DFT results

At the LAK level, AlBNAs in R3m (+1.6% (10-10) biaxial strain) shows a computed band-gap energy of 0.90 eV.

At the PBEsol level, YNi2B2C in I4/mmm (-3% biaxial strain in the (001) plane, other dimensions held) shows a ρ(300 K) of 28.0 uOhm cm. Experiment gives unstrained YNi2B2C (I4/mmm) a resistivity of 36 μΩ cm (single crystal, 300 K).

According to PBEsol, rock-salt strontium telluride has an a-axis length of 6.615 Å, a crystal density of 4.939 g/cc, a ⟨d_NN⟩ of 3.307 Å and an average nearest-neighbor distance around Te (CN = 6) of 3.307 Å. Experiment gives it a = 6.65 Å (rock salt) and a density of 4.83 g/cm³ (rock-salt).

At the revPBE level, ZrTiHf2N4 in I-4m2 shows a density of states within about 0.2 eV of the Fermi energy of 0.351 states/eV per atom.